Calculated properties

| formula | space group | system | method | calculated band gap [eV] | observed |
|---|---|---|---|---|---|
| CsGeClI2 | Pmmm | in the CsSnClI2 lattice | r2SCAN | 2.21 | - |
| In5Sb4Bi | R3m | +0.75% [0001] uniaxial strain | LDA | 0.00 | - |
| Ta4Na2O11 | R-3c | - | HSE06 | 4.98 | band gap 4.1 eV (powder, UV-vis diffuse reflectance) |
| HgCdPCl | Pmm2 | ε_biax = +2.4% in the (010) plane, all other strains zero | r2SCAN+rVV10 | 1.25 | - |
| NbVTa2O10 | Amm2 | at 15 GPa | PBE0 | 4.08 | - |
| Mo3TaS5Te3 | Pm | +0.8% [100] uniaxial strain | LDA | 0.00 | - |
| rock-salt SrTe | Fm-3m | - | HSE06 | 2.40 | smallest direct gap 3.6 eV (optical spectroscopy) |
| Li2NaSb | Fm-3m | - | HSEsol | 1.27 | - |
| TiSiO4 | Cc | - | B3LYP | 5.99 | - |
| Hf2BiNaO6 | P4/mmm | - | HSE06 | 3.37 | - |
| beta-P4S5 | - | +5.4% shear deformation between [100] and [010] | PBE0@PBE | 3.81 | - |
| wurtzite AgI | - | from an initial WZ structure | vdW-DF | 1.56 | band gap 2.8 eV (wurtzite, 300 K) |